Q: What does HSE06+D3 give for TeSe2 [#166] (+1.5% uniaxial strain along [1-100], other dimensions held)?
A: The theoretical electronic band gap is 0.41 eV.

Q: What does LAK give for NbMoPd [#129]?
A: The theoretical electronic band gap is 0.00 eV.

Task: estimate the DFT (r2SCAN) result for HfSi2Ge3N8 [C2/m].
Answer: theoretical electronic band gap 1.52 eV

Q: What does N12-SX give for Cu3Ni [#225] (on the lattice of Cu3Al)?
A: The theoretical electronic band gap is 0.00 eV.
As measured, unstrained Cu0.75Ni0.25 (alloy, Fm-3m) has a band gap of 0 eV (metallic, no gap).

Task: estimate the hybrid DFT (HSE06) result for Mg2STe [P3m1] (-3% uniaxial strain along [0001], other dimensions held).
Answer: theoretical electronic band gap 2.54 eV

Task: estimate the DFT (PBEsol) result for Ca2Co4B4ON [#65].
Answer: theoretical electronic band gap 0.00 eV

Task: estimate the DFT-LDA result for TiAl2 [#63] (on the lattice of MoAl2).
Answer: theoretical electronic band gap 0.00 eV

Q: What does hybrid DFT (HSE06) give for MgTa2O6 [#136] (-0.8% uniaxial strain along [110])?
A: The theoretical electronic band gap is 4.48 eV.
In the lab, unstrained MgTa2O6 (P42/mnm) shows a band gap of 4.28 eV (absorption edge in optical transmission).